First-principles data

formula	symmetry	case	functional	remark	result	experimental value
rhombohedral graphite (C)	-	(0001)-plane biaxial strain: -1.6%	GFN1-xTB (tight binding)	-	average volume per atom 8 Å³ per atom	unstrained C (R-3m): volume 8.74 Å³/atom (diffraction)
FeCo2InGa3	C2/m	-	r2SCAN	doubtful	calculated density 8.205 g/cm3; average distance from each atom to its closest neighbor 2.480 angstrom; cell parameter a 5.914 angstrom; unit-cell edge length b 8.349 angstrom; lattice constant c 4.934 angstrom; conventional unit-cell parameter β 124.2 °	-
cubic YAuAgMg	F-43m	-	PBEsol	-	compression modulus 85 GPa	-
TaW2Nb	Immm	-	HSE06	-	calculated Eg 0.0 eV	-
In2SbAs	P3m1	-	PET-OMat-S (machine-learned potential)	-	lattice thermal conductivity at 300 K, averaged over x, y and z 8.185 W m⁻¹ K⁻¹; basal-plane (⊥ c) lattice thermal conductivity at T = 300 K 8.344 W m⁻¹ K⁻¹; lattice thermal conductivity parallel to c (300 K) 7.866 W m⁻¹ K⁻¹; directionally averaged lattice thermal conductivity at 300 K without isotope scattering 8.207 W m⁻¹ K⁻¹	-
Rb2PbZnF6	Fm-3m	at 7.5 GPa	r²SCAN+rVV10	-	average volume per atom 16 Å³ per atom	-
orthorhombic LaSe2	Immm	-	HISS+SOC	-	calculated Eg 2.2 eV	LaSe2 (P21/c): band gap 1.06 eV (film, optical transmission)
alpha-MoTe2	-	(0001)-plane biaxial strain: +2%	DD-PBE0	-	calculated smallest direct gap 1.085 eV	unstrained MoTe2 (P63/mmc): smallest direct gap 1.06 eV (spectroscopic ellipsometry)
cubic TiRh7	Fm-3m	(001)-plane biaxial strain: +1%	GFN1-xTB (tight binding)	-	total energy per atom referenced to zero strain 2.760 meV per atom; average in-plane stress (tensile positive) 2.859 GPa	-
tetragonal Cu3ZnGa2	P4/mmm	-	HSE06	without LO-TO splitting	top zone-centre optical mode 186 cm⁻¹	-
LaHfSbO6	P312	-	PBEsol	-	lowest zone-center optical phonon frequency (negative if imaginary) 92.15 cm⁻¹; average high-frequency dielectric constant 4.186; directionally averaged long-wavelength refractive index 2.046; linear birefringence (e-ray index minus o-ray index) -0.143	-
GaSF	R3m	-	HSE06+D3	without LO-TO splitting	top zone-centre optical mode 648 cm⁻¹	-